Relaxed structures from a DFT study of interstitial Li in ZnTe (F-43m)

They can include metastable forms and reference structures, such as a clean host or a free molecule. Learned potentials proposed many of the starting structures, and made any amorphous part.

A periodic cell (LiTe27Zn27, charge +1), relaxed in r2SCAN+rVV10:
55
Lattice="9.1221 0 -9.1221 0 9.1221 -9.1221 9.1221 9.1221 0" pbc="T T T"
Te 10.64 10.63 -16.729
Te 13.68 13.674 -16.722
Te 16.725 16.719 -16.728
Te 10.645 7.592 -13.684
Te 7.596 10.641 -13.685
Te 13.681 10.636 -13.683
Te 10.646 13.674 -13.687
Li 13.672 13.69 -13.673
Te 16.719 13.676 -13.682
Te 13.682 16.712 -13.685
Zn 9.126 9.128 -12.194
Zn 6.151 6.154 -12.095
Zn 12.099 12.101 -12.095
Te 10.647 4.556 -10.649
Te 7.638 7.632 -10.607
Te 13.682 7.592 -10.647
Te 4.561 10.641 -10.65
Te 10.614 10.607 -10.614
Te 16.727 10.631 -10.64
Te 7.598 13.677 -10.649
Te 13.685 13.677 -10.645
Te 10.64 16.72 -10.642
Zn 6.098 3.028 -9.116
Zn 3.027 6.099 -9.115
Zn 9.124 6.05 -9.122
Zn 6.051 9.128 -9.12
Zn 12.196 9.127 -9.123
Zn 9.123 12.195 -9.12
Te 7.598 4.556 -7.598
Te 4.562 7.592 -7.599
Te 10.608 7.63 -7.638
Te 7.628 10.608 -7.631
Te 13.683 10.643 -7.596
Te 10.647 13.678 -7.597
Zn 12.098 6.15 -6.15
Zn 6.097 0.006 -6.097
Zn 3.046 3.049 -6.077
Zn 9.118 3.026 -6.098
Zn 0.006 6.098 -6.095
Zn 6.079 6.081 -6.077
Zn 3.028 9.117 -6.095
Zn 9.122 9.128 -6.051
Zn 6.146 12.101 -6.143
Te 4.562 4.557 -4.562
Te 7.599 7.592 -4.562
Te 10.648 10.643 -4.562
Zn 3.027 0.007 -3.027
Zn 0.006 3.028 -3.025
Zn 6.079 3.048 -3.046
Zn 3.046 6.081 -3.046
Zn 9.118 6.096 -3.028
Zn 6.096 9.117 -3.027
Zn 0.001 -0.001 -0.001
Zn 3.026 3.026 -0.007
Zn 6.095 6.095 -0.006

A periodic cell (LiTe27Zn27, charge -1), relaxed in r2SCAN+rVV10:
55
Lattice="9.1221 0 -9.1221 0 9.1221 -9.1221 9.1221 9.1221 0" pbc="T T T"
Te 10.632 10.651 -16.709
Te 13.694 13.7 -16.703
Te 16.728 16.741 -16.711
Zn 12.145 9.135 -15.198
Zn 18.238 15.215 -15.214
Te 10.64 7.612 -13.669
Te 7.587 10.653 -13.674
Te 13.689 10.664 -13.664
Te 10.638 13.691 -13.652
Li 13.666 13.723 -13.699
Te 16.718 13.7 -13.677
Te 13.661 16.743 -13.671
Zn 9.1 9.128 -12.175
Zn 9.104 3.059 -12.143
Zn 6.092 6.132 -12.122
Zn 12.163 6.106 -12.146
Zn 15.204 9.137 -12.137
Zn 12.08 12.09 -12.102
Te 10.641 4.582 -10.623
Te 7.594 7.627 -10.615
Te 13.689 7.617 -10.619
Te 10.604 10.608 -10.59
Te 4.542 10.662 -10.631
Te 16.722 10.666 -10.62
Te 7.6 13.685 -10.621
Te 13.662 13.688 -10.632
Te 10.624 16.741 -10.615
Zn 12.142 3.055 -9.105
Zn 9.099 6.085 -9.108
Zn 15.213 6.097 -9.124
Zn 6.032 9.135 -9.111
Zn 12.183 9.14 -9.103
Zn 18.221 9.137 -9.115
Zn 9.117 12.191 -9.106
Zn 15.187 12.166 -9.118
Zn 12.123 15.209 -9.116
Te 7.588 4.571 -7.58
Te 4.546 7.604 -7.581
Te 10.602 7.655 -7.613
Te 7.632 10.611 -7.617
Te 13.685 10.665 -7.573
Te 10.648 13.689 -7.574
Zn 9.106 3.042 -6.079
Zn 3.035 3.056 -6.064
Zn 6.073 6.1 -6.06
Zn 12.073 6.14 -6.144
Zn 15.196 9.123 -6.095
Zn 6.136 12.108 -6.144
Zn 9.112 9.144 -6.028
Te 4.559 4.577 -4.536
Te 7.597 7.614 -4.53
Te 10.643 10.675 -4.532
Zn 6.073 3.055 -3.026
Zn 9.098 6.091 -3.013
Zn 12.117 9.131 -3.019

A periodic cell (LiTe27Zn27, atomic moments summing to 0.5 μB), relaxed in r2SCAN+rVV10:
55
Lattice="9.1221 0 -9.1221 0 9.1221 -9.1221 9.1221 9.1221 0" pbc="T T T"
Te 10.641 10.634 -16.727
Te 13.691 13.677 -16.718
Te 16.728 16.724 -16.728
Te 10.646 7.594 -13.685
Te 7.597 10.643 -13.686
Te 13.687 10.645 -13.678
Te 10.649 13.678 -13.675
Li 13.674 13.686 -13.679
Te 16.729 13.679 -13.685
Te 13.685 16.727 -13.682
Zn 9.122 9.125 -12.191
Zn 6.134 6.136 -12.113
Zn 12.096 12.097 -12.097
Te 10.648 4.556 -10.647
Te 7.627 7.622 -10.618
Te 13.688 7.597 -10.642
Te 4.56 10.643 -10.648
Te 10.615 10.604 -10.608
Te 16.729 10.637 -10.638
Te 7.602 13.677 -10.643
Te 13.684 13.68 -10.637
Te 10.639 16.725 -10.639
Zn 9.122 6.056 -9.124
Zn 6.053 9.125 -9.123
Zn 12.193 9.126 -9.122
Zn 15.21 12.149 -9.123
Zn 9.123 12.188 -9.12
Zn 12.142 15.21 -9.122
Te 7.599 4.556 -7.597
Te 4.561 7.595 -7.599
Te 10.614 7.63 -7.631
Te 7.635 10.605 -7.629
Te 13.687 10.647 -7.593
Te 10.652 13.68 -7.594
Zn 3.043 3.048 -6.08
Zn 9.122 3.031 -6.092
Zn 6.081 6.086 -6.077
Zn 12.099 6.143 -6.147
Zn 3.031 9.121 -6.092
Zn 9.123 9.127 -6.053
Zn 15.213 9.123 -6.103
Zn 6.145 12.099 -6.147
Zn 9.123 15.209 -6.103
Te 4.564 4.561 -4.559
Te 7.604 7.597 -4.557
Te 10.652 10.648 -4.559
Zn 6.081 3.049 -3.042
Zn 3.045 6.086 -3.043
Zn 9.114 6.088 -3.029
Zn 6.092 9.119 -3.031
Zn 12.143 9.123 -3.033
Zn 9.121 12.148 -3.036
Zn 3.031 3.031 -0.003
Zn 6.093 6.087 -0.009
Zn 9.117 9.118 -0.006

A periodic cell (LiTe27Zn27, charge +1), relaxed in r2SCAN+rVV10 with forces of up to 0.18 eV/Å left:
55
Lattice="9.1221 0 -9.1221 0 9.1221 -9.1221 9.1221 9.1221 0" pbc="T T T"
Zn 12.182 12.193 -18.207
Zn 15.212 15.212 -18.223
Te 10.666 10.632 -16.667
Te 13.691 13.706 -16.691
Te 16.747 16.731 -16.694
Zn 6.092 9.146 -15.151
Zn 9.123 12.195 -15.159
Zn 15.214 12.188 -15.205
Zn 12.172 15.235 -15.167
Zn 9.056 6.038 -15.091
Zn 12.251 9.188 -15.081
Te 10.652 7.598 -13.65
Te 7.606 10.661 -13.655
Te 10.65 13.701 -13.655
Te 13.733 10.68 -13.609
Te 16.711 13.646 -13.616
Te 13.697 16.727 -13.646
Zn 6.103 6.122 -12.12
Zn 12.193 6.088 -12.12
Zn 15.225 9.113 -12.123
Zn 3.073 9.153 -12.129
Zn 9.111 9.182 -12.122
Zn 6.091 12.184 -12.126
Zn 12.141 12.185 -12.135
Zn 9.118 15.209 -12.132
Te 10.657 4.572 -10.595
Te 7.614 7.629 -10.604
Te 13.691 7.61 -10.61
Te 10.658 10.647 -10.606
Te 4.567 10.664 -10.61
Te 16.717 10.68 -10.632
Te 7.609 13.689 -10.611
Te 13.729 13.653 -10.639
Te 10.655 16.729 -10.609
Zn 3.132 6.04 -9.17
Zn 9.089 0.088 -9.147
Zn 6.103 3.054 -9.051
Zn 9.141 6.119 -9.087
Zn 12.175 9.137 -9.081
Zn 6.098 9.173 -9.105
Zn 9.123 12.181 -9.101
Te 7.627 4.577 -7.576
Te 4.573 7.605 -7.572
Te 10.656 7.616 -7.568
Te 13.693 10.642 -7.564
Te 7.622 10.652 -7.569
Te 10.658 13.708 -7.567
Li 1.57 7.495 -7.505
Zn 3.076 3.055 -6.028
Zn 6.103 6.088 -6.037
Zn 9.137 9.137 -6.046
Te 4.58 4.573 -4.524
Te 7.613 7.608 -4.532
Te 10.661 10.643 -4.536
Zn 0.057 3.046 -2.997

A periodic cell (LiTe27Zn27, atomic moments summing to 0.5 μB), relaxed in r2SCAN+rVV10 with forces of up to 0.21 eV/Å left:
55
Lattice="9.1221 0 -9.1221 0 9.1221 -9.1221 9.1221 9.1221 0" pbc="T T T"
Zn 12.131 12.133 -18.211
Te 10.627 10.596 -16.702
Te 13.694 13.624 -16.73
Te 16.726 16.677 -16.717
Zn 6.104 9.085 -15.173
Zn 9.069 12.118 -15.19
Zn 12.172 15.104 -15.18
Te 10.685 7.519 -13.703
Te 13.68 10.585 -13.681
Te 10.627 13.61 -13.678
Te 16.726 13.623 -13.7
Te 13.668 16.665 -13.688
Te 7.657 10.536 -13.634
Zn 6.126 12.079 -12.158
Zn 12.17 12.133 -12.162
Zn 15.153 15.093 -12.194
Zn 9.127 15.157 -12.162
Zn 12.152 18.18 -12.152
Zn 9.206 9.001 -12.095
Te 13.693 7.538 -10.665
Te 7.46 7.569 -10.666
Te 10.628 4.476 -10.639
Te 4.508 10.627 -10.65
Te 10.659 10.623 -10.627
Te 16.712 10.598 -10.624
Te 7.6 13.632 -10.638
Te 13.684 13.602 -10.619
Te 10.636 16.665 -10.631
Zn 10.056 7.012 -10.13
Zn 6.114 3.028 -9.056
Zn 5.961 9.136 -9.132
Zn 12.186 9.087 -9.13
Zn 9.126 12.134 -9.118
Zn 6.087 15.177 -9.122
Zn 12.167 15.151 -9.123
Zn 9.123 18.213 -9.115
Li 7.993 7.225 -8.012
Te 7.67 4.534 -7.63
Te 4.572 7.516 -7.573
Te 7.598 10.565 -7.613
Te 13.708 10.575 -7.595
Te 10.653 13.62 -7.591
Te 10.671 7.572 -7.541
Zn 6.084 5.904 -6.059
Zn 3.045 9.079 -6.093
Zn 6.074 12.104 -6.077
Zn 12.185 12.099 -6.093
Zn 9.133 15.165 -6.088
Zn 9.15 9.13 -6.009
Te 7.59 7.534 -4.572
Te 4.572 4.451 -4.537
Te 10.653 10.617 -4.53
Zn 3.049 5.968 -3.034
Zn 6.094 9.087 -3.037
Zn 9.094 12.122 -3.026

A periodic cell (LiTe27Zn27, charge -1), relaxed in r2SCAN+rVV10:
55
Lattice="9.1221 0 -9.1221 0 9.1221 -9.1221 9.1221 9.1221 0" pbc="T T T"
Te 10.635 10.605 -16.714
Te 13.675 13.643 -16.722
Te 16.717 16.675 -16.715
Zn 6.096 9.116 -15.18
Zn 12.157 15.157 -15.178
Zn 9.056 12.069 -15.148
Te 10.718 7.52 -13.748
Te 13.682 10.597 -13.682
Te 10.621 13.623 -13.695
Te 16.721 13.646 -13.671
Te 13.681 16.68 -13.683
Te 7.685 10.471 -13.584
Zn 6.136 12.05 -12.178
Zn 12.184 12.186 -12.176
Zn 9.12 15.15 -12.158
Zn 12.158 18.187 -12.158
Zn 9.133 3.037 -12.12
Zn 15.178 15.163 -12.147
Zn 9.304 8.923 -11.995
Te 13.72 7.533 -10.701
Te 10.591 4.531 -10.585
Te 7.479 7.564 -10.598
Te 4.509 10.632 -10.645
Te 16.716 10.604 -10.633
Te 10.652 10.732 -10.641
Te 7.579 13.631 -10.641
Te 13.701 13.621 -10.614
Te 10.634 16.665 -10.63
Zn 10.363 7.266 -10.332
Zn 12.037 8.987 -9.229
Zn 5.978 9.124 -9.153
Zn 12.122 3.037 -9.128
Zn 9.099 12.159 -9.099
Zn 12.162 15.147 -9.116
Zn 6.073 15.178 -9.126
Zn 9.117 18.212 -9.11
Zn 15.174 12.083 -9.049
Li 7.978 7.076 -7.992
Te 7.61 4.439 -7.589
Te 4.586 7.516 -7.582
Te 13.624 10.488 -7.649
Te 7.587 10.575 -7.596
Te 10.648 13.621 -7.578
Te 10.599 7.551 -7.492
Zn 6.07 5.877 -6.053
Zn 3.065 9.086 -6.123
Zn 6.079 12.129 -6.072
Zn 12.192 12.063 -6.115
Zn 9.127 15.165 -6.079
Zn 9.151 9.127 -5.994
Te 7.584 7.525 -4.579
Te 4.559 4.421 -4.541
Te 10.646 10.631 -4.516
Zn 6.113 9.084 -3.051
Zn 3.023 5.956 -3.026

A periodic cell (LiTe27Zn27, charge -1, atomic moments summing to 1 μB), relaxed in r2SCAN+rVV10:
55
Lattice="9.1221 0 -9.1221 0 9.1221 -9.1221 9.1221 9.1221 0" pbc="T T T"
Te 10.648 10.612 -16.701
Te 13.702 13.656 -16.71
Te 16.738 16.684 -16.718
Zn 12.169 15.134 -15.166
Zn 15.204 18.214 -15.198
Te 10.702 7.531 -13.688
Te 13.694 10.586 -13.679
Te 10.639 13.611 -13.673
Te 16.725 13.654 -13.69
Te 13.683 16.68 -13.668
Te 7.648 10.533 -13.649
Zn 6.125 12.07 -12.159
Zn 12.17 12.113 -12.171
Zn 9.129 15.145 -12.162
Zn 15.178 15.132 -12.159
Zn 9.109 3.043 -12.135
Zn 9.19 9.005 -12.101
Zn 12.152 18.193 -12.145
Te 13.721 7.523 -10.678
Te 10.659 4.539 -10.65
Te 7.502 7.579 -10.62
Te 4.512 10.639 -10.635
Te 10.65 10.632 -10.633
Te 16.719 10.608 -10.635
Te 7.607 13.624 -10.636
Te 13.684 13.608 -10.631
Te 10.637 16.666 -10.626
Zn 10.158 7.114 -10.179
Zn 12.099 8.979 -9.191
Zn 6.072 2.99 -9.062
Zn 12.136 3.05 -9.093
Zn 0.008 9.111 -9.115
Zn 5.974 9.128 -9.129
Zn 9.117 12.117 -9.115
Zn 12.17 15.144 -9.122
Zn 6.102 15.17 -9.125
Li 7.872 7.211 -7.878
Te 7.654 4.503 -7.652
Te 4.585 7.508 -7.571
Te 13.649 10.518 -7.647
Te 7.593 10.579 -7.591
Te 10.645 13.624 -7.592
Te 10.62 7.544 -7.511
Zn 9.07 3.001 -6.068
Zn 6.091 5.868 -6.075
Zn 0.024 6.057 -6.077
Zn 3.054 9.065 -6.098
Zn 6.072 12.116 -6.069
Zn 12.166 12.059 -6.123
Zn 9.131 9.115 -6.001
Te 4.575 4.413 -4.574
Te 7.587 7.509 -4.572
Te 10.641 10.623 -4.519
Zn 3.098 5.967 -3.073
Zn 6.106 9.067 -3.048

A periodic cell (LiTe27Zn27, charge +1), relaxed in r2SCAN+rVV10 with forces of up to 0.19 eV/Å left:
55
Lattice="9.1221 0 -9.1221 0 9.1221 -9.1221 9.1221 9.1221 0" pbc="T T T"
Zn 12.135 12.165 -18.209
Zn 15.2 15.196 -18.233
Zn 18.234 18.228 -18.225
Te 10.634 10.615 -16.711
Te 13.671 13.67 -16.722
Te 16.711 16.705 -16.717
Zn 12.149 9.124 -15.169
Zn 9.135 12.142 -15.175
Zn 15.17 12.16 -15.186
Zn 12.156 15.179 -15.186
Zn 18.226 15.196 -15.198
Zn 15.197 18.229 -15.2
Te 10.617 7.587 -13.676
Te 7.588 10.62 -13.68
Te 13.674 10.623 -13.668
Te 10.638 13.659 -13.669
Te 16.704 13.666 -13.684
Te 13.668 16.707 -13.683
Zn 12.152 6.112 -12.152
Zn 9.116 9.131 -12.151
Zn 12.157 12.148 -12.152
Zn 18.199 12.156 -12.157
Zn 15.171 15.18 -12.164
Zn 12.139 18.206 -12.166
Zn 15.185 9.131 -12.14
Zn 6.097 12.152 -12.15
Zn 9.138 15.18 -12.14
Te 10.649 4.523 -10.67
Te 4.495 10.662 -10.675
Te 7.571 7.584 -10.627
Te 13.68 7.588 -10.629
Te 10.634 10.625 -10.636
Te 16.717 10.622 -10.623
Te 7.593 13.668 -10.633
Te 13.671 13.656 -10.635
Te 10.638 16.704 -10.622
Zn 9.177 6.021 -9.178
Zn 5.975 9.196 -9.184
Zn 12.16 9.126 -9.125
Zn 9.123 12.154 -9.129
Zn 15.183 12.15 -9.121
Zn 12.153 15.171 -9.121
Te 7.596 4.55 -7.588
Li 7.454 7.546 -7.633
Te 4.558 7.575 -7.585
Te 10.625 7.583 -7.595
Te 7.578 10.617 -7.599
Te 13.677 10.621 -7.595
Te 10.621 13.664 -7.595
Zn 12.158 12.158 -6.104
Zn 6.037 6.003 -5.973
Zn 9.175 9.179 -6.028
Te 7.604 7.588 -4.55
Te 4.52 4.515 -4.518
Te 10.654 10.662 -4.532

A periodic cell (LiTe27Zn27, charge +1), relaxed in r2SCAN+rVV10:
55
Lattice="9.1221 0 -9.1221 0 9.1221 -9.1221 9.1221 9.1221 0" pbc="T T T"
Te 10.667 10.607 -16.722
Te 13.692 13.64 -16.733
Te 16.72 16.672 -16.729
Te 10.641 7.559 -13.685
Te 7.609 10.61 -13.662
Te 13.685 10.604 -13.686
Te 10.617 13.605 -13.719
Te 16.72 13.636 -13.696
Te 13.72 16.727 -13.723
Zn 6.131 6.053 -12.17
Zn 9.138 9.079 -12.161
Li 12.165 15.22 -12.175
Zn 12.168 12.089 -12.146
Te 10.643 4.522 -10.651
Te 13.677 7.56 -10.65
Te 16.713 10.608 -10.668
Te 7.606 7.57 -10.639
Te 4.57 10.614 -10.64
Te 10.635 10.598 -10.634
Te 7.598 13.642 -10.64
Te 13.711 13.625 -10.608
Te 10.597 16.724 -10.622
Zn 9.056 0.044 -9.056
Zn 6.135 2.963 -9.067
Zn 9.137 6.049 -9.137
Zn 3.023 6.067 -9.082
Zn 6.079 9.09 -9.124
Zn 12.162 9.073 -9.133
Zn 3.044 12.147 -9.135
Zn 9.114 12.131 -9.121
Te 7.599 4.551 -7.602
Te 4.558 7.573 -7.603
Te 10.636 7.566 -7.609
Te 7.596 10.602 -7.611
Te 13.654 10.612 -7.61
Te 10.628 13.646 -7.604
Zn 6.147 0.052 -6.152
Zn 9.068 2.961 -6.14
Zn 6.065 6.06 -6.073
Zn 12.176 6.055 -6.125
Zn 3.042 9.082 -6.064
Zn 9.117 9.094 -6.096
Zn 6.082 12.123 -6.09
Zn 12.154 12.151 -6.074
Zn 9.126 15.172 -6.075
Te 4.555 4.529 -4.566
Te 7.597 7.572 -4.574
Te 10.628 10.612 -4.579
Zn 9.077 6.044 -3.053
Zn 3.038 0.034 -3.044
Zn 6.071 3.029 -3.047
Zn 3.038 6.051 -3.044
Zn 6.068 9.08 -3.046
Zn 9.128 12.143 -3.046
Zn 6.072 6.054 -0.016

A periodic cell (LiTe27Zn27, atomic moments summing to 0.5 μB), relaxed in r2SCAN+rVV10:
55
Lattice="9.1221 0 -9.1221 0 9.1221 -9.1221 9.1221 9.1221 0" pbc="T T T"
Te 16.746 16.648 -16.779
Te 10.636 10.604 -16.734
Te 13.662 13.645 -16.741
Zn 15.265 18.163 -15.316
Te 10.638 7.572 -13.702
Te 7.593 10.612 -13.709
Te 13.673 10.607 -13.699
Te 10.641 13.651 -13.711
Te 16.704 13.654 -13.7
Te 13.672 16.719 -13.708
Zn 9.109 9.078 -12.186
Zn 12.156 12.139 -12.186
Zn 18.207 12.141 -12.17
Zn 15.2 15.186 -12.177
Zn 6.115 12.177 -12.127
Zn 12.062 18.145 -12.114
Te 10.618 4.531 -10.663
Te 7.596 7.574 -10.66
Te 13.662 7.566 -10.671
Te 4.537 10.606 -10.655
Te 10.637 10.606 -10.671
Te 16.706 10.599 -10.662
Te 13.678 13.653 -10.667
Te 7.615 13.667 -10.637
Te 10.598 16.644 -10.623
Zn 15.202 12.141 -9.156
Zn 12.117 3.019 -9.141
Zn 9.103 6.05 -9.148
Zn 6.072 9.08 -9.144
Zn 12.139 9.081 -9.148
Zn 9.114 12.104 -9.14
Zn 12.185 15.171 -9.135
Te 7.594 4.53 -7.629
Te 4.556 7.574 -7.611
Te 10.623 7.567 -7.626
Te 7.582 10.608 -7.616
Te 13.675 10.61 -7.622
Te 10.608 13.672 -7.645
Zn 12.091 12.181 -6.155
Zn 9.114 3.021 -6.122
Zn 6.08 6.045 -6.12
Zn 12.153 6.067 -6.108
Zn 3.033 9.095 -6.1
Zn 9.103 9.085 -6.113
Zn 6.061 12.138 -6.098
Zn 9.112 15.171 -6.075
Te 4.552 4.524 -4.577
Te 7.584 7.569 -4.584
Te 10.626 10.61 -4.568
Li 4.545 1.459 -4.548
Zn 3.005 6.044 -3.058
Zn 9.107 6.046 -3.094
Zn 6.065 9.09 -3.061
Zn 6.036 6.046 -0.027
Zn 9.111 9.115 -0.02

A periodic cell (LiTe27Zn27, atomic moments summing to 0.5 μB), relaxed in r2SCAN+rVV10 with forces of up to 0.14 eV/Å left:
55
Lattice="9.1221 0 -9.1221 0 9.1221 -9.1221 9.1221 9.1221 0" pbc="T T T"
Te 16.724 16.709 -16.753
Te 10.65 10.639 -16.736
Te 13.695 13.666 -16.75
Zn 12.216 15.252 -15.174
Zn 9.036 12.081 -15.147
Te 10.646 7.583 -13.698
Te 7.576 10.58 -13.661
Te 13.692 10.624 -13.701
Te 10.641 13.662 -13.699
Te 16.737 13.668 -13.703
Te 13.711 16.721 -13.676
Zn 9.157 9.113 -12.165
Zn 12.169 12.136 -12.181
Zn 15.208 15.163 -12.175
Te 7.588 7.6 -10.684
Te 13.683 7.589 -10.672
Te 4.616 10.568 -10.704
Te 16.721 10.626 -10.668
Te 7.609 13.66 -10.655
Te 13.68 13.658 -10.655
Te 10.639 16.703 -10.665
Te 10.669 4.527 -10.63
Te 10.648 10.637 -10.648
Zn 9.069 6.13 -9.186
Zn 12.175 9.114 -9.162
Zn 3.15 12.055 -9.218
Zn 6.1 9.111 -9.11
Zn 15.203 12.144 -9.148
Zn 9.129 12.168 -9.136
Zn 12.164 15.204 -9.144
Te 7.605 4.545 -7.605
Te 4.558 7.591 -7.619
Te 10.648 7.596 -7.619
Te 7.608 10.641 -7.616
Te 13.683 10.628 -7.623
Te 10.648 13.676 -7.62
Li 10.719 4.466 -7.544
Zn 6.07 6.085 -6.089
Zn 3.05 9.119 -6.093
Zn 9.106 9.117 -6.098
Zn 15.203 9.11 -6.126
Zn 6.081 12.15 -6.094
Zn 12.161 12.16 -6.107
Zn 9.124 15.208 -6.107
Te 4.562 4.538 -4.585
Te 7.605 7.59 -4.58
Te 10.64 10.629 -4.585
Zn 6.092 3.051 -3.063
Zn 3.05 6.07 -3.069
Zn 9.099 6.064 -3.061
Zn 6.083 9.111 -3.067
Zn 12.135 9.103 -3.069
Zn 9.121 12.151 -3.058
Zn 6.082 6.074 -0.05
Zn 9.114 9.114 -0.033

A periodic cell (LiTe27Zn27, charge -1), relaxed in r2SCAN+rVV10:
55
Lattice="9.1221 0 -9.1221 0 9.1221 -9.1221 9.1221 9.1221 0" pbc="T T T"
Zn 9.132 9.149 -18.191
Te 10.638 10.697 -16.693
Te 13.669 13.726 -16.684
Te 16.715 16.767 -16.677
Zn 9.149 6.149 -15.193
Zn 12.16 9.183 -15.17
Zn 15.203 12.208 -15.198
Zn 6.07 9.156 -15.124
Te 10.648 13.73 -13.652
Te 16.753 13.714 -13.74
Te 10.652 7.644 -13.639
Te 7.616 10.668 -13.638
Te 13.686 10.691 -13.643
Te 13.718 16.723 -13.602
Zn 9.127 3.095 -12.112
Zn 6.161 6.111 -12.073
Zn 12.186 6.106 -12.132
Zn 15.186 9.128 -12.14
Zn 3.064 9.166 -12.136
Zn 9.119 9.182 -12.11
Zn 6.1 12.2 -12.115
Zn 12.142 12.214 -12.119
Te 10.714 4.594 -10.634
Te 13.664 7.642 -10.599
Te 7.634 7.714 -10.583
Te 16.71 10.59 -10.605
Te 4.568 10.676 -10.607
Te 10.654 10.676 -10.594
Te 7.611 13.724 -10.593
Te 13.614 13.712 -10.573
Te 10.649 16.764 -10.603
Zn 7.665 4.625 -10.513
Zn 12.174 3.093 -9.12
Zn 3.02 6.142 -9.062
Zn 15.193 6.137 -9.078
Zn 6.096 9.179 -9.103
Zn 9.126 12.197 -9.073
Zn 6.062 3.052 -9.042
Li 9.177 6.106 -9.016
Zn 12.147 9.155 -9.036
Te 4.569 7.647 -7.557
Te 7.607 10.662 -7.554
Te 10.646 13.718 -7.563
Te 7.552 4.569 -7.478
Te 10.656 7.649 -7.543
Te 13.667 10.651 -7.529
Zn 3.037 3.075 -6.024
Zn 9.107 3.09 -6.025
Zn 6.062 6.109 -6.016
Zn 12.168 6.177 -6.038
Zn 9.17 9.159 -6.049
Te 4.561 4.58 -4.508
Te 7.603 7.637 -4.541
Te 10.652 10.668 -4.514
Zn 9.125 6.137 -3.007

A periodic cell (LiTe64Zn64, charge -1), relaxed in r2SCAN+rVV10:
129
Lattice="-12.1628 0 12.1628 0 12.1628 12.1628 -12.1628 12.1628 0" pbc="T T T"
Zn -0.012 0.008 0.009
Zn -3.032 3.054 0.027
Zn -3.051 0.009 3.049
Zn -0.036 3.058 3.024
Zn -9.109 6.068 3.047
Zn -12.162 9.12 3.042
Zn -6.189 9.168 2.999
Zn -9.153 12.188 3.048
Zn -6.097 3.018 3.09
Li -4.155 7.115 4.145
Te -4.541 4.501 4.547
Te -7.581 7.564 4.591
Te -10.638 10.63 4.572
Te -13.69 13.68 4.571
Zn -6.093 5.913 6.096
Zn -15.203 9.116 6.087
Zn -9.102 9.104 6.083
Zn -12.174 12.163 6.078
Zn -15.255 15.172 6.104
Zn -12.171 18.223 6.125
Zn -3.009 9.175 6.174
Te -7.633 4.494 7.633
Te -10.62 7.583 7.587
Te -4.588 7.567 7.579
Te -13.685 10.639 7.6
Te -7.599 10.642 7.6
Te -16.733 13.62 7.633
Te -10.643 13.683 7.598
Te -13.704 16.692 7.607
Zn -9.127 6.056 9.125
Zn -3.049 6.068 9.108
Zn -12.141 9.116 9.078
Zn -6.086 9.105 9.104
Zn -9.123 12.167 9.123
Zn -3.052 12.187 9.149
Zn -18.247 15.153 9.137
Zn -12.169 15.205 9.115
Zn -9.128 18.251 9.122
Zn -12.165 21.274 9.126
Zn -18.213 9.134 9.164
Zn -15.233 12.096 9.169
Te -10.62 4.51 10.622
Te -13.623 7.559 10.559
Te -7.595 7.587 10.623
Te -10.642 10.64 10.639
Te -4.572 10.63 10.639
Te -13.694 13.685 10.616
Te -7.598 13.683 10.643
Te -16.732 16.708 10.639
Te -10.642 16.715 10.641
Te -13.693 19.75 10.641
Te -16.639 10.533 10.727
Te -19.756 13.629 10.655
Zn -9.093 9.118 12.146
Zn -18.198 12.101 12.133
Zn -12.136 12.232 12.136
Zn -12.181 5.995 12.163
Zn -6.089 6.07 12.156
Zn -3.044 9.121 12.161
Zn -6.082 12.164 12.173
Zn -21.279 15.168 12.158
Zn -15.205 15.189 12.158
Zn -9.115 15.205 12.168
Zn -12.163 18.238 12.161
Zn -6.139 18.221 12.168
Zn -9.132 21.273 12.159
Zn -15.016 8.959 12.339
Te -10.593 7.571 13.628
Te -13.732 4.537 13.723
Te -16.887 7.599 13.699
Te -7.604 10.639 13.686
Te -19.821 10.686 13.667
Te -13.663 10.796 13.677
Te -22.822 13.687 13.691
Te -16.746 13.682 13.674
Te -10.617 13.687 13.691
Te -4.572 13.679 13.688
Te -19.771 16.71 13.675
Te -13.685 16.714 13.682
Te -7.611 16.688 13.704
Te -16.727 19.756 13.68
Te -10.641 19.75 13.693
Te -13.69 22.799 13.69
Zn -13.981 7.281 13.996
Zn -12.294 9.025 15.068
Zn -9.122 6.084 15.19
Zn -6.09 9.117 15.201
Zn -9.155 12.117 15.226
Zn -15.219 12.205 15.212
Zn -18.254 15.204 15.193
Zn -12.161 15.192 15.2
Zn -15.206 18.24 15.203
Te -16.726 10.62 16.716
Te -10.695 10.565 16.666
Te -7.622 13.631 16.735
Te -19.767 13.685 16.726
Te -13.677 13.682 16.736
Te -22.819 16.728 16.72
Te -16.727 16.718 16.724
Te -10.64 16.707 16.729
Te -19.77 19.763 16.723
Te -13.681 19.755 16.725
Te -16.727 22.793 16.726
Te -13.693 7.616 16.863
Zn -9.15 9.127 18.226
Zn -12.144 12.118 18.204
Zn -18.24 12.159 18.236
Zn -21.293 15.219 18.237
Zn -15.198 15.201 18.247
Zn -9.137 15.157 18.243
Zn -12.16 18.23 18.247
Zn -18.248 18.253 18.242
Zn -18.263 24.292 18.263
Te -13.673 10.685 19.814
Te -10.656 13.637 19.759
Te -16.728 13.684 19.764
Te -19.766 16.729 19.765
Te -13.678 16.705 19.763
Te -22.805 19.762 19.772
Te -16.728 19.763 19.765
Te -19.771 22.763 19.781
Zn -18.239 15.219 21.29
Zn -12.162 15.173 21.278
Zn -15.201 18.24 21.269
Zn -21.287 24.299 21.282
Te -13.692 13.686 22.817
Te -16.726 16.729 22.816
Te -19.777 19.762 22.798
Te -22.821 22.797 22.815
